First-principles data

In experiments on TiO2 (P42/mnm), the volume is 10.41 Å³/atom (diffraction). With r2SCAN, we obtain for TiO2 (titanium(IV) oxide) (space group Cmmm, no. 65) a volume of 11.9 Å³ per atom. Calculations on LaCCl (space group C2/m, no. 12) with r2SCAN yield a volume of 24.2 Å³ per atom. With r2SCAN+rVV10, we obtain for NaGaCl4 (sodium tetrachlorogallate) (space group I-42m, no. 121) a volume of 25.9 Å³ per atom. Experiment gives CaZn2Ge2 (I4/mmm) a volume of 19.23 Å³/atom (diffraction). Calculations on CaZn2Ge2 (space group I4/mmm, no. 139) with PBEsol yield a volume of 18.8 Å³ per atom. With r2SCAN, we obtain for CoIrBe2 (space group Fm-3m) a volume of 9.9 Å³ per atom. With r2SCAN+rVV10, we obtain for Zn5Sb2Br4 (space group I-4, no. 82) a volume of 27.9 Å³ per atom. With rev-vdW-DF2, we obtain for SrPtN (space group P4/mmm, no. 123) a volume of 18.9 Å³ per atom. Calculations on Pb2ZrTiO6 (space group P4mm) with HSE06 yield a volume of 13.8 Å³ per atom. With r2SCAN+rVV10, we obtain for LaThBeSi3 (space group Fmmm, no. 69) a volume of 20.0 Å³ per atom. With r2SCAN, we obtain for Ta2NbN3 (space group P-62m, no. 189) a volume of 11.4 Å³ per atom. With r2SCAN+rVV10, we obtain for KAg5Se (space group Cmcm) a volume of 20.2 Å³ per atom. Calculations on Li7Rh (space group Fm-3m) with PBEsol yield a volume of 15.2 Å³ per atom. Calculations on ordered SiNI0.5Br0.5 (space group C2, no. 5) with r2SCAN+rVV10 yield a volume of 20.2 Å³ per atom. Calculations on Na2PdCl5 (space group C2/m, no. 12) with r2SCAN+rVV10 yield a volume of 24.8 Å³ per atom. Experiment gives Be2B (Fm-3m) a volume of 8.49 Å³/atom (diffraction). With r2SCAN, we obtain for antifluorite diberyllium boride a volume of 8.0 Å³ per atom. With r2SCAN, we obtain for MgCuIn (space group P-62m, no. 189) a volume of 18.1 Å³ per atom.